Computed values

[PET-OMat-S (machine-learned potential)] YAu4In in Cmmm: heat of formation = -0.5 eV per atom
[HSE06] Mo2TaVC4 in R-3m, using the Ti2TaVC4 cell parameters: density of states within about 0.2 eV of the Fermi energy = 0.397 states/eV per atom
[LAK] TiZrC2 in R-3m: density of states within about 0.2 eV of the Fermi energy = 0.127 states/eV per atom
[GGA-PBEsol] Li2RbPSe2S2 in Fmm2: CBM effective mass = 0.58 m_0
[GGA-PBEsol] LaCd3Al2 in P6/mmm: volume = 22 A^3/atom
[PET-OMat-S (machine-learned potential)] hexagonal LiO in P63/mmc, +0.8% biaxial strain in the (0001) plane: E(ε) − E(0) = 0.727 meV per atom, average of the two in-plane principal stresses (tension taken as positive) = 1.721 GPa
[r²SCAN] Ag3CuCl4 in I-42m: heat of formation = -0.6 eV per atom
[B3LYP] MgZnS2 in P3m1: calculated electronic band gap = 3.9 eV
[GGA-PBEsol] Au2CaSiS4 in Pmn21: bulk modulus K = 43 GPa
[r²SCAN] TiAgF6 in P-1, biaxially strained by +1.5% in the (001) plane (remark: without LO-TO splitting): highest phonon wavenumber at q = 0 (without LO–TO splitting) = 630 cm⁻¹
[r2SCAN+D3(BJ)-ATM] Ca6AgAuIn4 in I4/mmm: volume = 26 A^3/atom
[AM05] titanium arsenide (TiAs) in P-6m2, biaxially strained by -3% in the (0001) plane: calculated electronic band gap = 0.0 eV; vs observed: unstrained TiAs (P63/mmc): band gap = 0 eV (metallic, no gap)